Computed values

## Sn2Ag2LaBa (P-3m1, No. 164)
MACE-MPA-0 (machine-learned potential) results
formation energy from the elements: -0.60 eV atom⁻¹

## V3Hf3C5N (P4/mmm, No. 123)
mTASK results
computed E_gap: 0.00 eV

## Pd2PtTi (P4/mmm, No. 123), lattice parameters set to HfPtPd2 values
DFT-r2SCAN results
basal-plane resistivity due to electron-phonon scattering at 300 K: 17.59 μΩ cm
phonon-limited resistivity along the c axis at 300 K: 16.61 μΩ cm
electron-phonon coupling constant λ: 0.097
electron MFP at 300 K: 34.37 nm

## MgSc2Ga (P4/mmm)
DFT-HSE06 results
elastic Debye temperature θD: 400.3 K

## M'-yttrium orthotantalate
DFT-r2SCAN results
volume: 12.3 Å³/atom
lab value: volume 12.22 Å³/atom (diffraction)

## HfRbCsCl2I4 (Cm, No. 8)
DFT (LDA) results
mean high-frequency relative permittivity: 3.855
mean long-wavelength refractive index: 1.964

## La4Si3GeO14 (Pm, No. 6), lattice parameters set to Y4Si3GeO14 values
DFT-PBEsol results
static dielectric constant: 11.2

## ordered HfS1.25Te0.75 (P3m1, No. 156)
rVV10 results
elastic stiffness c33: 40.06 GPa
elastic stiffness c44: 7.37 GPa
Voigt-Reuss-Hill Poisson ratio ν_VRH: 0.271

## CaAl2SiSn (P3m1, No. 156)
r2SCAN+SOC results
electronic density of states near the Fermi level (within about 0.2 eV): 0.156 states/eV per atom

## Cu2CaS2 (P-3m1, No. 164)
DFT-r2SCAN results
formation energy from the elements: -1.12 eV atom⁻¹

## ordered In0.8Ga0.2P (I-4, No. 82), uniaxial [100] strain of -1.5%
DFT (LDA) results
strain energy Es: 1.251 meV per atom
uniaxial tensile stress (negative in compression): -1.112 GPa

## wurtzite-stannite Cu2MnSiS4
DFT-HSE06 results
lowest zone-centre optic mode frequency (negative when imaginary): 59.89 cm-1

## Nb3Ru4Al (Cmmm)
DFT-PBEsol results
elastic Debye temperature θD: 360.4 K

## inverse spinel cadmium orthostannate (Imma, No. 74)
PET-OMAD-S (machine-learned potential) results
volume: 14.0 Å³/atom
lab value: Cd2SnO4 (Pbam): volume 12.51 Å³/atom (diffraction)

## NbTaAsSb (Pc, No. 7)
DFT-r2SCAN results
formation energy from the elements: -0.34 eV atom⁻¹

## YSrF5 (P-1, No. 2)
HISS results
computed lowest direct band-gap energy E_dir: 8.883 eV

## ordered Si2.5Ge1.5C (R3m, No. 160), at p = 4 GPa
DFT-HSE06 results
volume: 15.9 Å³/atom

## Lu2Sn2O7 (Fd-3m)
HISS+SOC results
computed E_gap: 5.36 eV

## CaRu2Ge2 (I4/mmm)
HISS results
lowest zone-centre optic mode frequency (negative when imaginary): 148.3 cm-1

## Pd2ScAl2 (C2/m, No. 12)
PET-MAD-S 1.6 (machine-learned potential) results
formation energy from the elements: -0.80 eV atom⁻¹

## BaHCl2 (P2/m)
PET-OMat-S (machine-learned potential) results
elastic Debye temperature θD: 194.0 K

## Zn5CdO6 (P3m1, No. 156)
DFT-r2SCAN results
unit cell dimension a: 3.275 angstrom
unit-cell parameter c: 16.10 angstrom
density: 5.942 g/cc
average nearest-neighbour interatomic distance: 1.980 angstrom

## Zr2AgIn (Cmmm)
DFT-PBEsol results
lowest zone-centre optic mode frequency (negative when imaginary): 84.31 cm-1
electron-phonon coupling constant λ: 0.496
electron MFP at 300 K: 4.648 nm

## PtPdW (Cmcm, No. 63)
PET-MAD-S 1.6 (machine-learned potential) results
lowest zone-centre optic mode frequency (negative when imaginary): 76.37 cm-1

## Ag2Sb (Fm-3m, No. 225)
DFT-r2SCAN results
volume: 23.3 Å³/atom

## AuMoV2 (P4/mmm, No. 123), lattice parameters set to Ti2MoAu values
PET-MAD-S 1.6 (machine-learned potential) results
remark: without LO-TO splitting
highest optical phonon frequency at Γ: 237 cm-1

## Sn2SrSe3 (P-3m1, No. 164)
TASK results
electron effective mass m*: 0.24 mₑ

## SnGe3S2Se2 (R3m)
DFT-PBEsol results
volume: 21.7 Å³/atom

## CaMg5P4 (P-3m1), +1.6% biaxial strain in the (0001) plane
DFT-r2SCAN results
lowest zone-centre optic mode frequency (negative when imaginary): 86.72 cm-1
mean high-frequency relative permittivity: 7.461
mean long-wavelength refractive index: 2.731
ne − no: 0.065

## Pb2Si (Imma, No. 74)
DFT (LDA) results
electronic density of states near the Fermi level (within about 0.2 eV): 0.508 states/eV per atom

## Ir3Cr (Pm-3m, No. 221), under biaxial strain of -0.75% in the (110) plane
PET-OMat-S (machine-learned potential) results
remark: without LO-TO splitting
highest optical phonon frequency at Γ: 185 cm-1

## Au3Na2KSbP (R3m, No. 160), under biaxial strain of -0.8% in the (0001) plane
DFT-r2SCAN results
relative change in the (0001) interplanar spacing: 0.675 %